Simulation summary

With r²SCAN, we obtain for AgAlTe2O8 (P2/c) an average volume per atom of 12 Å³/atom.
With GFN1-xTB (tight binding), we obtain for In4GaAlN6 (Cm) ([100] axis strained uniaxially by -1.2%) an average volume per atom of 15 Å³/atom.
With PBE+D3(BJ), we obtain for MoReS3Se (P-6m2) an average volume per atom of 18 Å³/atom.
With GGA-PBEsol, we obtain for MgCdZnO3 (P3m1) an average volume per atom of 11 Å³/atom.
With MACE-MPA-0+D3(BJ) (machine-learned potential), we obtain for In7GaTe4Se4 (Pm) ([100] axis strained uniaxially by -1%) a strain energy per atom of 0.450 meV/atom and an axial stress under uniaxial loading (tensile positive) of -0.453 GPa.
Calculations on Sn3SiO8 (C2/m) with GGA-PBEsol yield a conduction-band effective mass of 0.22 m_e.
Calculations on Ge2SSe (Pmn21) with rVV10 yield an average volume per atom of 24 Å³/atom.
Calculations on IrNi3Si4 (Cc) ([001] axis strained uniaxially by -0.8%) with GGA-PBEsol yield a theoretical E_g of 0.0 eV.
Calculations on PtAgCu2 (Pmm2) with EAM (force field) (remark: without LO-TO splitting) yield a top zone-centre optical mode of 242 cm-1.
Calculations on 2H-ScCuO2 (P63/mmc) (-2.4% biaxial strain in the (10-10) plane) with GGA-PBEsol yield a lattice parameter c of 11.01 Å, a mass per unit volume of 4.786 g/cm^3, a mean NN distance of 1.854 Å, a shortest center-to-vertex distance in the O coordination polyhedron of 1.780 Å, a longest O–X distance (X = first-shell neighbor) of 1.780 Å and an out-of-plane strain ε_⊥ for the (10-10) orientation of 2.087 %. Experimentally, unstrained ScCuO2 (P63/mmc) has a = 3.216, c = 11.408 Å (50 K, diffraction).
With GGA-PBEsol, we obtain for CuZnS2 (P-4m2) a θ_D from elastic constants of 293.6 K.
Calculations on HfSc3N4 (Pm-3m) ([001] axis strained uniaxially by +3%) with r²SCAN yield a lowest zone-center optical phonon frequency (negative if imaginary) of 171.5 cm-1.
Calculations on TiMoRu3Co3 (P4mm) with MACE-MPA-0 (machine-learned potential) yield a ΔE_f of -0.1 eV/atom.
Calculations on BaSrZr2O6 (P4/mmm) (12 GPa) with rigid-ion Morse (force field) yield an average volume per atom of 14 Å³/atom.
With EAM (force field), we obtain for NiAg (R-3m) (under biaxial strain of +3% in the (11-20) plane) an average volume per atom of 15 Å³/atom.
With DFT-LDA, we obtain for VTiCN (R3m) (uniaxial ε_[0001] = -1.5%, ε_⊥ = 0) an electronic density of states near the Fermi level (within about 0.2 eV) of 0.400 states/eV per atom, a mean magnitude of the group velocity on the Fermi surface of 4.567 10⁵ m/s, a strain energy per atom of 3.843 meV/atom and an axial stress under uniaxial loading (tensile positive) of -9.156 GPa.
With GGA-PBE, we obtain for HfGeO4 (P-4m2) (remark: doubtful) a lowest zone-center optical phonon frequency (negative if imaginary) of 15.41 cm-1, a ⟨ε_∞⟩ of 5.879 and an orientationally averaged refractive index in the long-wavelength limit of 2.425.
Calculations on Cd5ZnTe6 (P3m1) (under biaxial strain of +2.25% in the (11-20) plane) with PET-OMAD-S (machine-learned potential) yield an average volume per atom of 34 Å³/atom.
With PET-OMAD-S (machine-learned potential), we obtain for a 2D sheet of SnO (uniaxially strained by +1% along a shortest lattice vector) a strain energy per atom of -0.008 meV/atom and a uniaxial membrane stress (negative in compression) of -0.013 N/m.
Calculations on D019 Ti3Ga with r²SCAN yield a ΔE_f of -0.4 eV/atom.
Calculations on B2 NiMn (5 GPa) with GGA-PBEsol yield an electronic density of states near the Fermi level (within about 0.2 eV) of 0.780 states/eV per atom, a mean magnitude of the group velocity on the Fermi surface of 3.512 10⁵ m/s, a spin polarization near the Fermi level of -62.23 %, a largest local spin magnetic moment μ_spin of 3.385 μ_B, a free-carrier plasma energy averaged over all directions of 5.667 eV and an ω_p (basal plane) of 5.661 eV.
With GGA-PBE, we obtain for ScGaN2 (R-3m) a lowest zone-center optical phonon frequency (negative if imaginary) of 126.3 cm-1 and a ⟨ε_∞⟩ of 9.075.
Calculations on Cd2STe (Cm) with GGA-PBEsol yield an electronic density of states near the Fermi level (within about 0.2 eV) of 0.188 states/eV per atom and a mean magnitude of the group velocity on the Fermi surface of 5.450 10⁵ m/s.
With r²SCAN, we obtain for KRbH2 (P4/mmm) an elastic stiffness c13 of -2.76 GPa, an elastic stiffness c33 of 54.01 GPa, an elastic stiffness c44 of 5.19 GPa, a Poisson's ratio (Voigt–Reuss–Hill average) of 0.214, a longitudinal acoustic velocity (polycrystalline average) of 3.541 km s⁻¹ and a transverse wave speed c_T in a polycrystalline solid of 2.135 km s⁻¹.